## tetragonal MgGa2Al2 (I4/mmm)
HSE results
calculated E_gap: 0.0 eV

## 1T-TaSe2, +2% uniaxial strain along [1-100]
sX-LDA results
calculated E_gap: 0.0 eV
measured: unstrained TaSe2 (phase not stated): band gap = 0 eV (a metal, no gap)

## alpha-ThSi2-type LaSi2
DFT-LDA results
calculated E_gap: 0.0 eV
measured: band gap = 0 eV (tetragonal, a metal, no gap)

## tetragonal IrAgCu2 (P4/mmm), at 2.5 GPa
MVS results
calculated E_gap: 0.0 eV

## CsBr (P63/mmc), started as P63/mmc
GW (G₀W₀@HSE06) results
calculated E_gap: 6.7 eV
measured: CsBr (Pm-3m): band gap = 7.3 eV

## monoclinic MgPb2SnSeS3 (Pm)
SCAN results
calculated E_gap: 0.2 eV

## monoclinic LuGaNb2O8 (Cm)
r²SCAN results
calculated E_gap: 3.8 eV

## AgIr2Cu (P4/mmm), on the lattice of RuIr2Cu
HSEsol results
calculated E_gap: 0.0 eV

## Fe3AlNi2 (P3m1)
DFT-LDA results
calculated E_gap: 0.0 eV

## K3RbZnAs2 (R3m)
MN15-L results
calculated E_gap: 0.6 eV

## tetragonal TiRh2Al (I4/mmm)
HSEsol+SOC results
calculated E_gap: 0.0 eV

## MoSTe (R3m), -1% biaxial strain in the (0001) plane
evGW0@r2SCAN results
calculated E_gap: 0.9 eV

## orthorhombic TiAl3 (Pmmm), on the lattice of NiAl3
HISS results
calculated E_gap: 0.0 eV
measured: unstrained TiAl3 (phase not stated): band gap = 0 eV (metallic, no gap)

## tetragonal NaAgGa2Te4 (I-4), -1.5% biaxial strain in the (001) plane
GLLB-SC results
calculated E_gap: 1.6 eV

## hexagonal YTiNi4Ga2 (P-6m2)
SOGGA results
calculated E_gap: 0.0 eV

## A-type Y2O3 (P-3m1), +0.8% biaxial strain in the (0001) plane
DFT-LDA results
calculated E_gap: 4.0 eV
measured: unstrained Y2O3 (Ia-3): band gap = 5.6 eV (approximate value)